Q: What does revTPSS give for $\mathrm{Te_{Se}}$ (site 4 of 7) in HfSn$_{3}$SSe$_{7}$ (P3m1, no. 156) (1 in every 21 substituted)?
A: The calculated widest gap near the Fermi level is 0.478 eV and the calculated gap between filled and empty levels is 0.478 eV.

Q: What does r2SCAN give for neutral $\mathrm{W_{Ti}}$ in Ti$_{2}$WAl (P4/mmm, no. 123) (relative to the pure elements, supercell of 32 atoms)?
A: The formation energy is 0.5 eV.

Task: estimate the r2SCAN result for PtCu$_{4}$(001) surface (I4/m, no. 87) (5.5-Å-thick slab).
Answer: mean distance to the nearest neighbour 2.527 Å, distance between the film's outermost nuclei 3.748 Å and shortest distance between two atoms 2.514 Å

Task: estimate the LDA result for Li$_{2}$IrBr$_{2}$Cl$_{4}$ (P$\bar{1}$, no. 2).
Answer: density of states within about 0.4 eV of the Fermi level 0.635 states/eV per atom

Task: estimate the r2SCAN result for Zr$_{2}$Sn(001) surface (Pnma, no. 62) (13.7-Å-thick slab).
Answer: mean distance to the nearest neighbour 2.976 Å, distance between the film's outermost nuclei 12.27 Å and shortest distance between two atoms 2.895 Å

Q: What does vdW-DF-cx give for TaNb$_{2}$W$_{3}$(101) surface (P4/mmm, no. 123) (12.2-Å-thick slab)?
A: The density of states within about 0.2 eV of the Fermi level is 0.890 states/eV per atom.

Q: What does SevenNet-l3i5+D3(BJ) (machine-learned potential) give for a two-dimensional crystal of WMoS$_{2}$Se$_{2}$ (C2/m, no. 12) (N = 3 layers)?
A: The cleavage energy is 0.6 J/m2.

Q: What does r²SCAN+D3(BJ) give for Bi2Te3 (Cm)?
A: The volume is 35 Å³/atom.
Experiment gives Bi2Te3 (R-3m) a volume of 33.95 Å³/atom (diffraction).

Q: What does OFR2 give for $\mathrm{W_{Hf}}$ (site 2 of 2) in Hf$_{3}$Ta$_{4}$C$_{7}$ (P$\bar{1}$, no. 2) (1 in every 6 substituted) (remark: doubtful: it includes the strain energy of another functional's geometry)?
A: The substitution energy is 2.8 eV.

Task: estimate the HSE06 result for $\mathrm{As_{Sb}}$ (4-fold site) in Ca$_{2}$IrNi$_{4}$Sb$_{3}$ (C222, no. 21) (1 in every 9 substituted).
Answer: density of states within about 0.4 eV of the Fermi level 0.598 states/eV per atom

Q: What does HSE06 give for Pt substituting for Rh in Ba2RuRhGe2 (P-4m2) (1 in 4) (remark: doubtful: it relaxed to a cell whose proportions differ from the given one's by over 8%)?
A: The density of states within about 0.4 eV of the Fermi level is 0.538 states/eV per atom.

Task: estimate the mBEEF result for a sheet of CdI2 (P-3m1) (1 layer).
Answer: mean electron effective mass 0.51 m_e

Q: What does r²SCAN+rVV10 give for $\mathrm{Hf_{Cu}}$ in chalcopyrite-type CuPN$_{2}$ (1 in every 10 substituted)?
A: The calculated widest gap near the Fermi level is 1.243 eV and the calculated gap between filled and empty levels is 0.000 eV.

Task: estimate the HSE06 result for the (010) surface of Y5ZrN6 (C2/m) (10.2 Å film) (remark: doubtful: it includes the strain energy of another functional's geometry).
Answer: surface energy 2.1 J/m2

Task: estimate the HISS result for Zr$_{5}$NiSb$_{3}$ (P6$_{3}$/mcm, no. 193) (remark: doubtful: the cells may be in different spin or electronic states, so their differences needn't come from the stated change).
Answer: density of states within about 0.4 eV of the Fermi level 0.455 states/eV per atom

Task: estimate the PBEsol result for Ta$_{5}$Fe(101) surface (P4/mmm, no. 123) (12.1-Å-thick slab).
Answer: density of states within about 0.2 eV of the Fermi level 0.923 states/eV per atom, spin polarisation near the Fermi level 1.60 % and largest spin moment on one atom 0.426 μB